Computed values

Task: estimate the DFT-HSE06 result for VTiO4 in Pca2_1, No. 29 (remark: doubtful: the cells may differ in a second way, such as a distortion that only some of them made, so their differences needn't come from the stated change).
Answer: unit cell dimension a 5.062 Å, cell parameter along the b axis 5.428 Å and c-axis length 9.076 Å

Q: What does DFT-HSE06 give for a (10-10) slab of Mn3LaGe2 in P6_3/mmc, No. 194 (10.5 Å thick layer) (remark: doubtful)?
A: The E_vac − E_F is 4.14 eV.

Q: What does optB86b-vdW give for a (1 1 0) slab of Ga2GeSe in I-42d, No. 122 (10.1 Å thick layer)?
A: The CBM depth below vacuum is 4.17 eV.

Q: What does PBEsol+D3(BJ) give for the point defect Bi_Se in 2H β-gallium selenide (1/16 substitution) (remark: doubtful)?
A: The computed maximum bandgap in the neighbourhood of the Fermi energy is 0.527 eV.
When undoped GaSe (P63/mmc) is measured, the band gap is 2.0 eV.

Task: estimate the DFT-PBEsol result for a (1 0 0) slab of ordered In0.8Al0.2P0.8Sb0.2 in Imm2, No. 44 (8.4 Å thick layer).
Answer: computed VBM–CBM gap 0.60 eV

Q: What does HISS give for a two-dimensional crystal of GeAsSe in C2/m, No. 12 (1-layer)?
A: The CBM depth below vacuum is 3.84 eV.

Q: What does DFT-PBEsol give for the neutral point defect Vac_As in a sheet of Te2As2Se (simulation box of 60 atoms) (remark: doubtful)?
A: The E_vac − E_F is 4.92 eV.

Q: What does DFT-r2SCAN give for Pd3Zr3Mg2 in P6_3/mcm, No. 193?
A: The unit cell dimension a is 7.972 Å and the c-axis length is 5.467 Å.